Compound, Symmetry, System, Theory, Remark, Result, observed
BLaNiP(100) surface, P4/nmm, 10.1 Å slab, PBEsol, -, mean nearest-neighbor separation 2.149 Å; slab thickness d between the centres of the outermost atoms 8.659 Å; closest atom–atom distance 1.878 Å, -
CdHgSeTe, P3m1, -, SevenNet-l3i5 (machine-learned potential), -, V/N 33.6 Å³/atom, -
Ga₂In₆S₃Se₅, Pm, -, r2SCAN, doubtful: it includes the strain energy of another functional's geometry, ΔE_f -0.67 eV atom⁻¹, -
HgZnSSe, P3m1, "(11-20) surface, 4.1 Å film", PBEsol, -, surface formation energy 0.23 J m⁻², -
ordered GaSe₀.₅S₀.₅, -, "neutral point defect Se_S in a sheet, calculated in a cell of 48 atoms", LDA, -, ionization potential (IP) 5.69 eV, -
CGeSiTi, P3m1, -, PBEsol, -, a-axis lattice constant 3.626 Å; lattice parameter c 5.521 Å; density 4.242 g/cc; mean nearest-neighbor separation 2.056 Å; closest atom–atom distance 1.869 Å, -
ordered W₀.₅Mo₀.₅Si₂, P2₁/m, "neutral point defect V_Si (next to 3 Mo, 5 Si and 2 W), supercell size: 24 atoms, reference: pure elements", MACE-MPA-0 (machine-learned potential), -, ΔE_f 2.04 eV, -
MoB, I41/amd, -, SevenNet-0 (machine-learned potential), -, V/N 10.5 Å³/atom, volume 10.23 Å³/atom (diffraction)